Simulation summary

RuVO₄ (Cmmm, No. 65)
functional: DFT (PBE)
density of states within about 0.2 eV of the Fermi level: 0.574 states/eV per atom

CuGaI₄ (C2/m, No. 12)
functional: PET-OMat-S+D3(BJ) (machine-learned potential)
bulk modulus: 23 GPa

Al2Cu (C2/m)
functional: PET-OMAD-S (machine-learned potential)
volume: 14.1 Å³ per atom
experiment: Al2Cu (I4/mcm): volume = 14.96 Å³/atom (diffraction)

Cd₂Zn₃S₅(112̄0) slab (R3m, No. 160), film 7.8 angstroms in thickness
functional: AM05
ionization potential: 6.19 eV